{"formula": "(10-10) hexagonal YAgSn surface", "sg": "P63mc", "case": "16.2 Å thick", "xc": "r²SCAN-L", "electronic density of states near the Fermi level (within about 0.2 eV) [states/eV per atom]": 0.387}
{"formula": "CaMn2SnO6", "sg": "R3", "case": "In substituting for Sn, 1 in 4", "xc": "hybrid DFT (HSE06)", "computed largest spacing between adjacent energy levels near the Fermi level [eV]": 0.490, "computed electronic gap between occupied and empty levels [eV]": 0.000, "total magnetic moment per cell [Bohr magnetons]": 31, "maximum spin magnetic moment on a single atom [Bohr magnetons]": 4.185}
{"formula": "monoclinic ZrTiSe4", "sg": "P2/m", "case": "W replacing Zr (WZr), 1/4 substitution", "xc": "HSE03", "electronic density of states near the Fermi level (within about 0.4 eV) [states/eV per atom]": 0.326}
{"formula": "monoclinic Ag2Au2Sn", "sg": "Cm", "xc": "PET-OMat-S (machine-learned potential)", "bulk modulus B [GPa]": 87}
{"formula": "cubic ScRhNiZn", "sg": "F-43m", "case": "neutral antisite Zn on the Sc sublattice (ZnSc), 32-atom simulation cell, with respect to the elemental phases", "xc": "r²SCAN+rVV10", "defect formation energy [eV]": 0.9}
{"formula": "cubic La3Li3Sb4", "sg": "I-43d", "xc": "DFT (r2SCAN)", "V/N [Å³ per atom]": 26}
{"formula": "Hf10NiPd", "sg": "C2/m", "xc": "DFT-PBEsol", "electronic density of states near the Fermi level (within about 0.4 eV) [states/eV per atom]": 1.151}
{"formula": "Ga6Se5S", "case": "freestanding sheet", "xc": "EV93", "remark": "doubtful", "VBM depth below vacuum [eV]": 5.6}
{"formula": "triclinic Pd5Au4Ag2", "sg": "P-1", "xc": "DFT (r2SCAN)", "unit-cell parameter a [Å]": 4.914, "b lattice parameter [Å]": 4.943, "cell length c [Å]": 7.494}
{"formula": "Mo", "sg": "Pm-3n", "xc": "PET-MAD-S 1.6 (machine-learned potential)", "V/N [Å³ per atom]": 16, "lab value": "Mo (Im-3m): volume 15.57 Å³/atom (diffraction)"}
{"formula": "triclinic In2Ga5GeP2As6", "sg": "P1", "case": "close dopant pair", "xc": "hybrid DFT (HSE06)", "computed electronic gap between occupied and empty levels [eV]": 0.000}
{"formula": "tetragonal Y2ScInO", "sg": "P4/mmm", "case": "neutral antisite Y on the In sublattice (YIn), periodic cell with 30 atoms", "xc": "vdW-DF-cx", "electronic density of states near the Fermi level (within about 0.4 eV) [states/eV per atom]": 0.800}
{"formula": "zircon-type HfSiO4", "case": "Ag replacing Hf (AgHf), 1/6 substitution", "xc": "DFT-PBEsol", "remark": "doubtful: the moment doesn't fit the electron count, so bands are partly filled on this k-mesh", "total magnetic moment per cell [Bohr magnetons]": 1.222, "maximum spin magnetic moment on a single atom [Bohr magnetons]": 0.173}
{"formula": "hexagonal BaZnSi", "sg": "P63/mmc", "xc": "r²SCAN+SOC", "electronic density of states near the Fermi level (within about 0.4 eV) [states/eV per atom]": 0.310}
{"formula": "MoPd6Zn", "sg": "P4/mmm", "case": "neutral Zn vacancy, 32-atom cell", "xc": "SG4", "electronic density of states near the Fermi level (within about 0.4 eV) [states/eV per atom]": 0.734}
{"formula": "(10-10) trigonal PdAgSn2 surface", "sg": "P-3m1", "case": "10.8 Å thick", "xc": "HSE03", "electronic density of states near the Fermi level (within about 0.2 eV) [states/eV per atom]": 0.491}